DFT results

According to r²SCAN+U, MnZrO3 (R3c, #161) has a volume of 12 Å³/atom. At the r²SCAN+U level, LuWO4 (P2/c) shows a volume of 12 Å³/atom. According to rev-vdW-DF2, Ta5Se2 (I4/mmm) has a volume of 19 Å³/atom. According to r2SCAN, Y10Sn3Sb3 (P-62m, #189) has a volume of 28 Å³/atom. At the r2SCAN level, MnCo5 (P-62m) shows a volume of 11 Å³/atom. According to r2SCAN, LaMgNi2Ge2 (P-3m1, #164) has a volume of 18 Å³/atom. According to r2SCAN, SnSb3 (R-3m) has a volume of 31 Å³/atom. According to r2SCAN, AlN has a volume of 10 Å³/atom. In experiments on it, the volume is 10.43 Å³/atom (diffraction). At the r2SCAN level, V2N (Pnnm, #58) shows a volume of 10 Å³/atom. According to r2SCAN, Cu3Zn4Ga (P-6m2, #187) has a volume of 13 Å³/atom. At the PBEsol level, Hf3AlO (Cmcm) shows a volume of 16 Å³/atom. At the r²SCAN+U level, BaMo4O8(PO4)2 (I-42m, #121) shows a volume of 14 Å³/atom. In experiments on it, the volume is 13.55 Å³/atom (diffraction). At the r²SCAN+rVV10 level, CuMgGaTe3 (Cm, #8) shows a volume of 29 Å³/atom. At the r2SCAN level, LiCo6Ge6 (P6/mmm, #191) shows a volume of 13 Å³/atom. Measurements on it find a volume of 13.12 Å³/atom (diffraction). At the r²SCAN+rVV10 level, Dy2(CN2)3 (C2/m, #12) shows a volume of 13 Å³/atom. At the r2SCAN level, BaMg5Sn2 (P4/mmm, #123) shows a volume of 29 Å³/atom.